With LDA, we obtain for KHS (Pmm2) (remark: doubtful) a directional harmonic mean hole mass ⟨1/m_h*⟩⁻¹ of 0.929 m_e.

With r2SCAN, we obtain for TlPdF3 (Pm-3m) a bulk modulus B_0 of 85 GPa.

Calculations on Ge2H7NS (Cc) with r2SCAN+rVV10 yield a directional harmonic mean hole mass ⟨1/m_h*⟩⁻¹ of 1.706 m_e.

Calculations on RbNaAg2Te2 (P-3m1) with r2SCAN yield a directional harmonic mean hole mass ⟨1/m_h*⟩⁻¹ of 0.196 m_e.

Calculations on cubic SnTe (under uniaxial strain of +0.5% in the [111] direction) with TM yield a volume per atom of 31 Å^3/atom. When unstrained SnTe (Fm-3m) is measured, the volume is 31.55 Å³/atom (diffraction).

Calculations on PbZnTe2 (R3m) ((0001) biaxial strain, ε = +1%) with LDA yield a lowest Γ-point phonon frequency excluding acoustic modes (imaginary reported as negative) of 25.92 cm⁻¹.

Calculations on Sr3Ga3Ge2TaO14 (P321) ((0001) biaxial strain, ε = +1%) with HSE06 yield a calculated direct band gap of 5.400 eV, a strain energy per atom of 1.355 meV/atom and an average in-plane stress (tensile positive) of 1.566 GPa.

Calculations on Cd2STe (R3m) (R3m-ordered, unlike-pair fraction 12%) with HSE06 yield a volume per atom of 30 Å^3/atom.

With r2SCAN+D3(BJ), we obtain for HfZrVS6 (Cm) (treated as non-magnetic) a volume per atom of 21 Å^3/atom.

Calculations on Cu2ZnGeSe3Te (Cm) with SevenNet-l3i5 (machine-learned potential) yield a lowest Γ-point phonon frequency excluding acoustic modes (imaginary reported as negative) of 55.04 cm⁻¹.

Calculations on PdAu2In2 (P-3m1) (with the lattice vectors of CoAu2In2) with PBEsol yield a density of states N(E) averaged over approximately E_F ± 0.2 eV of 0.351 states/eV per atom.

Calculations on Au3In4 (C2/m) with SevenNet-0 (machine-learned potential) yield a bulk modulus B_0 of 55 GPa.

Calculations on PdSnS2Te (C2/m) with r2SCAN+rVV10 yield a directional harmonic mean hole mass ⟨1/m_h*⟩⁻¹ of 0.742 m_e.

With HSE06, we obtain for HfTi3Si2C6 (P3m1) (under uniaxial strain of +0.8% in the [11-20] direction) a calculated direct band gap of 1.465 eV.

Calculations on 3R-WS2 (R3m) with rev-vdW-DF2 yield a volume per atom of 18 Å^3/atom. Experimentally, it has a volume of 17.74 Å³/atom (diffraction).

Calculations on Li8Si (I4/mmm) with PBEsol yield a volume per atom of 17 Å^3/atom.